Ba3CeRu2O9 (P63/mmc): theory against experiment

### Volume
| source | value | notes |
|---|---|---|
| r²SCAN | 14.76 Å³/atom | calculated |
| experiment | 14.53 Å³/atom | diffraction |
| experiment | 14.67 Å³/atom | diffraction |